{"compound": "Au", "system": "(111) film, thickness ~12 Å, Pt replacing the outermost Au atoms", "method": "DFT-r2SCAN", "remark": "doubtful", "density of states within about 0.2 eV of the Fermi level [states/eV per atom]": 0.476}
{"compound": "ZrTiSi2", "space_group": "Pmc21", "system": "(010) surface, 10.4 Å film", "method": "DFT-PBE", "density of states within about 0.2 eV of the Fermi level [states/eV per atom]": 0.745}
{"compound": "GaBSb2", "space_group": "R3m", "method": "DFT-PBEsol", "density of states within about 0.2 eV of the Fermi level [states/eV per atom]": 0.065}
{"compound": "K2S", "space_group": "Fm-3m", "method": "DFT-PBE", "longitudinal speed of sound in a polycrystal [km/s]": 4.209, "transverse speed of sound in a polycrystal [km/s]": 2.340, "elastic Debye temperature [K]": 237.9}
{"compound": "(001)-oriented ScBN2 surface", "space_group": "C2/m", "system": "14.6 Å thick film", "method": "DFT-PBE", "surface energy [J/m²]": 0.5}
{"compound": "B20 NiSi", "space_group": "P213", "system": "Ge substituting for Si, 25% Ge", "method": "LAK", "density of states within about 0.4 eV of the Fermi level [states/eV per atom]": 0.362}
{"compound": "Sb4S3Te3", "space_group": "Cm", "system": "sheet, 2 layers", "method": "rev-vdW-DF2", "remark": "doubtful", "electron affinity [eV]": 5.5}
{"compound": "2H-MoTe2", "space_group": "P63/mmc", "system": "sheet, 3L", "experimental value": "MoTe2 (P63/mmc): ionisation energy = 4.9 eV ((0001) face, photoemission)", "method": "vdW-DF-cx", "ionization potential [eV]": 4.8}
{"compound": "Cs2PbSnI5Br", "space_group": "Pmmm", "method": "DFT-PBEsol", "mean distance from I to its 2 nearest neighbours [Å]": 3.078}
{"compound": "zinc-blende GaP", "space_group": "F-43m", "experimental value": "formation enthalpy = -24.9 kcal/mol, or -0.54 eV/atom (sphalerite, 298 K, from cell with black phosphorus, emf)", "method": "PET-OMat-S (machine-learned potential)", "formation energy [eV per atom]": -0.4}
{"compound": "HfZr3O8", "space_group": "Amm2", "system": "neutral Zr vacancy (site 2 of 2), 24-atom cell, from the pure elements", "method": "RPBE", "remark": "doubtful: it includes the strain energy of another functional's geometry", "formation energy [eV]": 16.0}
{"compound": "BaSrHfTiO6", "space_group": "I-4", "method": "DFT-PBEsol", "formation energy [eV per atom]": -3.4}
{"compound": "(110)-oriented zircon-type LuVO4 surface", "system": "7.5 Å thick film", "method": "DFT-HSE06", "electron affinity [eV]": 4.4}
{"compound": "MgSc2GeO6", "space_group": "P21/c", "system": "N_O center (site 1 of 3), 1 of 24 replaced", "method": "DFT-r2SCAN", "net spin moment of the cell [μB]": 1, "largest spin moment on one atom [μB]": 0.609}
{"compound": "chalcopyrite CuGaSe2", "space_group": "I-42d", "system": "(110) surface, 5.9 Å film", "experimental value": "bulk CuGaSe2 (chalcopyrite, I-42d): band gap = 1.67 eV (direct)", "method": "DFT-PBEsol", "calculated band gap [eV]": 0.6}
{"compound": "La2Zn", "space_group": "I4/mcm", "method": "TPSS", "calculated band gap [eV]": 0.0}
{"compound": "(11-20)-oriented Al2CO surface", "space_group": "P-6m2", "system": "3.5 Å thick film", "method": "r2SCAN+rVV10", "remark": "doubtful: it includes the strain energy of another functional's geometry", "surface energy [J/m²]": 1.4}
{"compound": "Tl2ZnGeSe4", "space_group": "I-42m", "system": "(100) surface, 4.0 Å film", "method": "DFT-PBEsol", "surface energy [J/m²]": 0.3}
{"compound": "HfSe2", "system": "sheet", "method": "DFT-PBEsol", "electron affinity [eV]": 5.0}
{"compound": "In3GaSe3S", "system": "Pb substituting for In (next to 1 In and 3 Se) in a sheet, 8.33% Pb", "method": "DFT (LDA)", "remark": "doubtful", "work function [eV]": 4.9}
{"compound": "NbSe2", "space_group": "R-3m", "system": "sheet, 3L", "method": "PBE+D3(BJ)", "cleavage energy [J/m²]": 0.6}
{"compound": "Sn2Si3Ge5", "space_group": "C2", "system": "C_Ge center (site 2 of 3), 20% C doping", "method": "HSEsol", "calculated widest gap near the Fermi level [eV]": 0.746, "calculated gap between filled and empty levels [eV]": 0.746}
{"compound": "molybdomenite (PbSeO3)", "experimental value": "a = 4.544, b = 5.514, c = 6.634 Å (single crystal, single-crystal X-ray diffraction, on the paper's own axes), density = 7 g/cm³ (monoclinic, 298 K)", "method": "rev-vdW-DF2", "lattice constant a [Å]": 4.522, "lattice constant b [Å]": 5.563, "lattice constant c [Å]": 6.614, "density [g/cm³]": 6.960, "mean distance to the nearest neighbour [Å]": 1.892, "β of the conventional cell [°]": 106.6}
{"compound": "LaAl2GaO6", "space_group": "R3", "method": "DFT-r2SCAN", "calculated band gap [eV]": 4.7}